Simulation summary

F12 Ni3 Rb4 Zn1 [Im-3m]; PBE+U; magnetization M: 0.1 Bohr magnetons per atom
FeCl2 [C2/m], on the lattice of MnCl2; PBE; magnetization M: 0.0 Bohr magnetons per atom [experimental value: unstrained FeCl2 (R-3m): saturation moment per atom 1.467 μB (single crystal, in a saturating field, 4.2 K, saturation magnetisation above the metamagnetic transition)]
VMnZn6 [P4/mmm], -1.6% biaxial strain in the (001) plane; AM05 (remark: doubtful); magnetization M: 0.2 Bohr magnetons per atom
Fe2NiAu3 [Fd-3m]; PBE; magnetization M: 1.0 Bohr magnetons per atom
Co1 Ga1 La2 O6 [R-3]; PBE+U; magnetization M: 0.0 Bohr magnetons per atom
ReSSe [P-6m2], on the lattice of WSSe; PBE+D3(BJ); magnetization M: 0.1 Bohr magnetons per atom
Fe1 O6 V2, sheet; BLYP; magnetization M: 0.5 Bohr magnetons per atom
Ni1 Sb3 Ti2 Zr3 [P63/mcm]; PBE; magnetization M: 0.0 Bohr magnetons per atom
Bi1 Fe1 S3 [R3m]; PBEsol (remark: doubtful); magnetization M: 0.5 Bohr magnetons per atom
Fe1 Mn1 Ni9 Pt1 [P4mm], +1% biaxial strain in the (110) plane; PBE; magnetization M: 1.0 Bohr magnetons per atom
Al2 Dy1 La1 O6 [R32]; PBEsol; magnetization M: 0.5 Bohr magnetons per atom
As1 Bi1 Ca1 Mn1 [I4/mmm], +1.5% biaxial strain in the (001) plane; r2SCAN; magnetization M: 0.0 Bohr magnetons per atom
Co3 Ge2 Si1 Ti3 [P-6]; LDA; magnetization M: 0.0 Bohr magnetons per atom
CdVN2 [R-3m], on the lattice of MnVN2; r2SCAN; magnetization M: 0.2 Bohr magnetons per atom
Al1 Co3 [P-3m1]; PBEsol; magnetization M: 0.0 Bohr magnetons per atom
Mg4 Mn1 O5 [R-3m], +0.8% uniaxial strain along [0001]; PBEsol+U; magnetization M: 0.5 Bohr magnetons per atom
Fe1 Ge1 Ta1 [P-62m]; PBE+rVV10L; magnetization M: 0.1 Bohr magnetons per atom
B2 Co1 Ni3 [Fmm2]; PBEsol; magnetization M: 0.1 Bohr magnetons per atom
Cr1 Li2 O5 Si1 [Pmn21]; r2SCAN; magnetization M: 0.2 Bohr magnetons per atom
VMoS2Se2 [P3m1], +1.5% biaxial strain in the (0001) plane; LDA; magnetization M: 0.1 Bohr magnetons per atom
Al1 La2 O6 V1 [P4/mmm]; RPBE; magnetization M: 0.2 Bohr magnetons per atom
ordered ScVGe0.5Si0.5 [P4mm]; WC; magnetization M: 0.1 Bohr magnetons per atom
ordered FeSe0.25Te0.75 [P-6m2]; PBEsol; magnetization M: 0.8 Bohr magnetons per atom
NbVO4 [Cmmm], +2.25% uniaxial strain along [001]; WC; magnetization M: 0.3 Bohr magnetons per atom
CoTa2O6 [C2/m], -2.4% biaxial strain in the (001) plane; PBEsol+U; magnetization M: 0.3 Bohr magnetons per atom
Br3 Cl3 K2 Ru1 [R3m], +2% biaxial strain in the (0001) plane; revPBE; magnetization M: 0.2 Bohr magnetons per atom
Fe2RuNi [R-3m], on the lattice of Fe2CoNi; PW91; magnetization M: 0.9 Bohr magnetons per atom
CrO [P42/mmc], +1.6% biaxial strain in the (001) plane; PBEsol; magnetization M: 0.0 Bohr magnetons per atom
Cu1 Eu1 [Pm-3m]; LDA; magnetization M: 3.5 Bohr magnetons per atom
Ca1 Ni2 O8 V2 [R-3]; r2SCAN; magnetization M: 0.0 Bohr magnetons per atom
Ba2 Br2 Co1 S2 [I4/mmm], spins ferromagnetic; WC (remark: doubtful); magnetization M: 0.3 Bohr magnetons per atom
Au2 Ti1 [I4/mmm], on the lattice of ScAu2; PBEsol; magnetization M: 0.1 Bohr magnetons per atom